First-principles data

Compound & Space group & System & Functional & Remark & Result & lab value \\
\hline
TeSeO4 & P-1 & - & r²SCAN+D3(BJ) & - & computed energy band gap 2.97 eV & - \\
monoclinic Ni$_{2}$Cd$_{2}$MgO$_{5}$ & Cm & - & HISS & doubtful & computed energy band gap 2.50 eV & - \\
CaMg2Hf9P3 & P-3m1 & - & HSE06 & - & computed energy band gap 0.00 eV & - \\
monoclinic RuW$_{3}$Ta$_{4}$ & C2/m & - & r2SCAN & - & E$_{f}$ -0.23 eV atom⁻¹ & - \\
trigonal Sn$_{3}$STe$_{5}$ & P3m1 & - & rev-vdW-DF2 & - & theoretical density 6.431 g/cm3; average nearest-neighbour interatomic distance 2.987 Å; a 4.257 Å; cell length c 16.89 Å; mean first-shell distance at the Sn site 2.997 Å & - \\
trigonal GaBiSeO$_{6}$ & P312 & on the lattice of BiGaTeO6 & LDA & - & electron effective mass 0.79 mₑ & - \\
AuAgSn4 & P4/mmm & - & PET-OMat-S (machine-learned potential) & - & total energy with respect to the Imma structure -0.260 meV atom⁻¹ & - \\
orthorhombic Co$_{14}$PtFe & Amm2 & - & EAM (force field) & - & K$_{0}$ 183 GPa & - \\
monoclinic GaAgMgSe$_{3}$ & Cm & - & mBEEF & - & electron effective mass 0.16 mₑ & - \\
tetragonal Ir$_{9}$Co$_{2}$Rh & P4/mmm & - & MACE-MPA-0 (machine-learned potential) & - & c$_{44}$ 234.0 GPa; Poisson's ratio (Voigt–Reuss–Hill average) 0.264; longitudinal sound speed in the polycrystalline material 5.695 km/s; S-wave velocity of the polycrystalline material 3.224 km/s; Debye characteristic temperature from elastic data 443.6 K & - \\
rhombohedral Ga$_{2}$Y$_{2}$Se & R$\bar{3}$m & +1.5% biaxial strain in the (0001) plane & MGGAC & - & electronic DOS in a window of about ±0.2 eV centered on the Fermi energy 0.207 states/eV per atom & - \\
hexagonal GaZr$_{4}$SiC$_{2}$ & P$\bar{6}$m2 & +2.4% biaxial strain in the (10-10) plane, other dimensions held & r2SCAN & - & computed energy band gap 0.00 eV & - \\
orthorhombic Li$_{3}$SbTe$_{4}$ & Cmmm & - & PET-MAD-S 1.6 (machine-learned potential) & - & minimum optical phonon frequency ω$_{min}$ at the Γ point (imaginary modes negative) 39.44 1/cm & - \\
hexagonal ordered TiP$_{0.5}$Sb$_{0.5}$ & P6$_{3}$/mmc & -2% uniaxial strain along [11-20] & HSE12s & - & electronic DOS in a window of about ±0.2 eV centered on the Fermi energy 0.276 states/eV per atom; strain energy per atom 3.244 meV atom⁻¹; tension-positive uniaxial stress -3.031 GPa & - \\
tetragonal MnCu$_{4}$Te$_{4}$ & I$\bar{4}$2m & - & PBEsol+SOC & - & magnetic moment per atom 0.38 μ_B/atom & - \\
GaAlTe2 & I4/mcm & - & LDA & - & E$_{f}$ -0.28 eV atom⁻¹ & - \\
chalcopyrite InCuTe$_{2}$ & - & +2% biaxial strain in the (001) plane, other dimensions held & r²SCAN0 & - & computed energy band gap 1.71 eV & unstrained InCuTe2 (I-42d): band gap 1.0 eV \\
Ga5AsSb4 & I-4 & - & HSE06 & - & computed smallest valence-to-conduction band gap at the same k-point 0.797 eV & GaAs0.2Sb0.8 (alloy, F-43m): band gap 0.68 eV (polycrystal, 300 K, optical) \\
YGeSi & Cmcm & - & v2-sregTM & - & electronic DOS in a window of about ±0.2 eV centered on the Fermi energy 0.416 states/eV per atom & - \\
trigonal CaBa$_{2}$S$_{3}$ & P$\bar{3}$m1 & - & r²SCAN50 & - & computed smallest valence-to-conduction band gap at the same k-point 5.904 eV & - \\
monoclinic Au$_{3}$Pd$_{2}$La$_{2}$ & C2/m & - & r2SCAN & - & E$_{f}$ -0.85 eV atom⁻¹ & - \\
rhombohedral MoV$_{2}$CrO$_{6}$ & R3 & -2.4% biaxial strain in the (0001) plane & MS0 & doubtful & magnetic moment per atom 0.01 μ_B/atom & - \\
rhombohedral ordered Cd$_{0.25}$Hg$_{0.75}$S & R3m & -1.2% uniaxial strain along [11-20] & HSE06 & - & computed energy band gap 0.68 eV & - \\
triclinic C$_{4}$H$_{6}$N$_{4}$O$_{3}$S$_{2}$ & P$\bar{1}$ & - & r²SCAN+D4 & - & atomic volume 10.5 Å³/atom & volume 10.81 Å³/atom (100 K, diffraction) \\
Hf3TaSiGe & Ama2 & - & HSE03+SOC & doubtful: it includes the strain energy of another functional's geometry & energy difference ΔE with respect to the C2 ordered configuration -1.310 meV atom⁻¹ & - \\
monoclinic PdSe$_{2}$ & C2/c & - & HSE06+D3(BJ) & - & K$_{0}$ 68 GPa & - \\
MnFePtNi & P4mm & - & PET-OMat-S (machine-learned potential) & not the ground state; without LO-TO splitting & maximum zone-center phonon frequency (no LO-TO splitting) 255 1/cm & - \\
monoclinic ScHOSe & P2$_{1}$/m & - & EV93 & - & electron effective mass 1.23 mₑ & - \\
tetragonal ScLaCd$_{6}$ & P4/mmm & - & HSE06 & - & computed energy band gap 0.00 eV & - \\
orthorhombic TiZrFr$_{8}$Te$_{8}$ & Amm2 & - & r2SCAN & - & atomic volume 53.3 Å³/atom & - \\
rhombohedral IrF$_{3}$ & R$\bar{3}$c & - & PBEsol & - & atomic volume 12.1 Å³/atom & volume 12.13 Å³/atom (diffraction) \\
monoclinic Bi$_{3}$La$_{6}$PTe$_{2}$ & C2/m & on the lattice of La6Bi3PSe2 & r²SCAN+SOC & - & computed energy band gap 0.00 eV & - \\